DFT results

PtTeO (space group P4/mmm) / OFR2 / theoretical bandgap energy 0.00 eV
hexagonal barium nickelate (BaNiO3) (space group P6_3mc, no. 186), (0001) biaxial strain, ε_∥ = +2.25%, ε_⊥ = 0 / DSH / theoretical bandgap energy 4.12 eV
GaBNP (space group C2/m) / HSE06 / theoretical bandgap energy 2.09 eV
sulvanite Cu3VS4 (space group P-43m, no. 215) / evGW@r2SCAN / theoretical bandgap energy 2.49 eV; vs experiment: band gap = 1.55 eV (powder, optical spectroscopy)
In3GaO (space group Pm-3m), on the lattice of Y3GaO / LDA / theoretical bandgap energy 0.00 eV
Hf3CrAl2C2 (space group P3m1) / WC / theoretical bandgap energy 0.00 eV
tetragonal ordered BaZr0.5Ti0.5O3 (space group P4/mmm, no. 123) / HSE06 / theoretical bandgap energy 3.26 eV; vs experiment: BaZr0.5Ti0.5O3 (alloy, Pm-3m): band gap = 3.3 eV (diffuse reflectance)
rhombohedral Pb2HgSnS4 (space group R-3m, no. 166) / DD-r2SCANH / theoretical bandgap energy 0.66 eV
orthorhombic C4H6N2S2Ge (space group Pmmn, no. 59), using the C4H6N2S2Sn cell parameters / HISS / theoretical bandgap energy 5.05 eV
tetragonal LaNi2N4 (space group I4_1/a, no. 88) / HSE06 / theoretical bandgap energy 0.00 eV
monoclinic CH7N7O4 (space group Pc, no. 7), at p = 1.5 GPa / DD-r2SCANH / theoretical bandgap energy 5.60 eV
rhombohedral LuSiO (space group R-3m, no. 166), +2.25% [11-20]/[1-100] shear strain / B3LYP / theoretical bandgap energy 1.80 eV
hexagonal Ni3In (space group P6_3/mmc, no. 194), -2.4% uniaxial deformation along [0001], cell otherwise fixed / PBEsol / theoretical bandgap energy 0.00 eV; vs experiment: unstrained Ni3In (P63/mmc): band gap = 0 eV (a metal, no gap)
Hf3PdNi2 (space group P4/mmm) / HSE06 / theoretical bandgap energy 0.00 eV
monoclinic TiCo5 (space group Cm, no. 8), (010) in-plane biaxial strain of -0.75% / PBEsol+DMFT / theoretical bandgap energy 0.00 eV
orthorhombic SrScS2 (space group Imma, no. 74), ordered P-1 structure / AM05 / theoretical bandgap energy 0.00 eV
hexagonal Y3Rh2PtIn3 (space group P-62m, no. 189) / r²SCAN / theoretical bandgap energy 0.00 eV
Cs2SO3 (space group P-3m1) / HSEsol / theoretical bandgap energy 5.59 eV
AgCo4MnSe8 (space group F-43m) / r²SCAN / theoretical bandgap energy 0.00 eV
tetragonal dibarium ferrite (Ba2Fe2O5) (space group P4/mmm, no. 123), spin spiral with a rotation angle of 90° / r²SCAN / theoretical bandgap energy 0.00 eV
orthorhombic tantalum diselenide (TaSe2) (space group Fmm2, no. 42), (010) biaxial strain, ε_∥ = +2%, ε_⊥ = 0 / HSE06+D3(BJ) / theoretical bandgap energy 0.00 eV; vs experiment: unstrained TaSe2 (P63/mmc): band gap = 0 eV (a metal, no gap)
orthorhombic ordered CsCaAs0.25P0.25Sb0.5 (space group Aem2, no. 39), at p = 3 GPa / BEEF-vdW / theoretical bandgap energy 1.70 eV
orthorhombic iodine pentafluoride (IF5) (space group Cmc2_1, no. 36), (001) biaxial strain, ε_∥ = +3%, ε_⊥ = 0 / HSE06+D3 / theoretical bandgap energy 6.62 eV
triclinic strontium carbide (SrC2) (space group P-1, no. 2), input structure: variant 1 in space group P-1 / AM05 / theoretical bandgap energy 1.66 eV
tetragonal strontium hafnate / WC / theoretical bandgap energy 4.07 eV; vs experiment: SrHfO3 (cubic perovskite, Pm-3m): band gap = 6.1 eV
tetragonal aluminum selenide (Al2Se3) (space group I4_1md, no. 109) / HSE06 / theoretical bandgap energy 3.55 eV; vs experiment: Al2Se3 (wurtzite, P63mc): band gap = 3.1 eV (298 K)
cubic NaAg3HfTe4 (space group P-43m, no. 215), +2.4% uniaxial deformation along [001], cell otherwise fixed / GLLB-SC / theoretical bandgap energy 2.49 eV
Ag4BaAs2 (space group R-3m) / r2SCAN+rVV10 / theoretical bandgap energy 0.00 eV
GdOCl (space group P4/nmm), -3% uniaxial strain along [001] / HSE06 / theoretical bandgap energy 6.02 eV
Co2FeSi (space group Fm-3m), +5.4% shear strain between [001] and [110] / optPBE-vdW / theoretical bandgap energy 0.00 eV
monoclinic CsKLaBiS4 (space group P2/m, no. 10), using the CsKLaBiSe4 cell parameters / HSE06 / theoretical bandgap energy 2.49 eV
Sc2TiNbGe2 (space group P-4m2), -1.5% biaxial strain in the (001) plane / PBEsol / theoretical bandgap energy 0.00 eV